DFT results

ZrTiGe₂Si₂ in F222, No. 22 by revTPSS → volume 15.9 Å³ per atom
tetragonal sodium niobate in P4/mbm, No. 127 by PET-OMAD-S (machine-learned potential) → volume 11.9 Å³ per atom [measured: NaNbO3 (Pbcm): volume 11.88 Å³/atom (diffraction)]